First-principles data

When Rb2PtC2 in P-3m1 is calculated with r2SCAN, the volume is 26.3 Å³/atom. Experiment gives it a volume of 26.08 Å³/atom (diffraction).

When SnBi in I-4m2 is calculated with PBE, the volume is 31.6 Å³/atom.